First-principles data

When InGa3P3Sb (space group P3m1) (at 1 GPa) is calculated with DFT-PBEsol, the mean atomic volume is 23.1 Å3/atom.

When LiO (P63/mmc) is measured, the optical gap is 3.0 eV (powder, 295 K, UV/Vis diffuse reflectance). We ran DFT-HSE06 on LiO (space group Pnma, No. 62) and found that its calculated band gap E$_{g}$ is 4.31 eV.

In experiments on Zn (P63/mmc), the plasma energy is 10 eV. When hcp Zn (space group P63/mmc) (started as Cmcm) is calculated with r2SCAN+D3(BJ), the electronic density of states near the Fermi level (within about 0.2 eV) is 0.168 states/eV per atom, the average electron speed at the Fermi level is 15.32 10⁵ m/s, the polarization-averaged intraband plasma energy is 9.379 eV, the in-plane Drude plasma frequency is 8.594 eV, the intraband plasma frequency ω$_{p}$ (E ∥ c) is 10.78 eV and the mean ρ$_{0}$ × λ over crystal directions is 9.154 10⁻¹⁶ Ω m².

When In$_{2}$AlP$_{2}$As (space group I$\bar{4}$m2, No. 119) (+0.8% biaxial strain in the (001) plane) is calculated with GFN1-xTB (tight binding), the mean atomic volume is 24.9 Å3/atom.

We ran WC on SrZn$_{2}$Ag$_{3}$ (space group P6/mmm, No. 191) and found that its electronic density of states near the Fermi level (within about 0.2 eV) is 0.296 states/eV per atom.

We ran TM on NaRa2O6I (space group Fm-3m) and found that its CBM effective mass is 0.43 m_0.

We ran TM on Sc$_{2}$CSb (space group P6$_{3}$/mmc, No. 194) (on the lattice of Ti2CSb) and found that its calculated band gap E$_{g}$ is 0.00 eV.

We ran DFT-PBEsol on BaMg$_{2}$Bi$_{2}$O$_{8}$ (space group R$\bar{3}$, No. 148) and found that its mean atomic volume is 14.5 Å3/atom.

When Ba3InO (space group Pm-3m) is calculated with DFT-HSE06, the electronic density of states near the Fermi level (within about 0.2 eV) is 0.897 states/eV per atom, the Hill shear modulus is 13.51 GPa, the E$_{VRH}$ is 35.67 GPa, the elastic stiffness coefficient c$_{11}$ is 44.78 GPa, the elastic stiffness coefficient c$_{12}$ is 27.20 GPa and the elastic stiffness coefficient c$_{44}$ is 18.02 GPa.

When tetragonal PbTiO$_{3}$ (space group P4mm, No. 99) is calculated with DD-r2SCANH, the calculated minimum direct band gap is 4.422 eV.

When Ga2Al3O8 (space group C2/m) is calculated with DFT-r2SCAN, the mean atomic volume is 9.7 Å3/atom.

We ran DFT-r2SCAN on In2Al5As4P3 (space group R3m) and found that its calculated minimum direct band gap is 1.521 eV.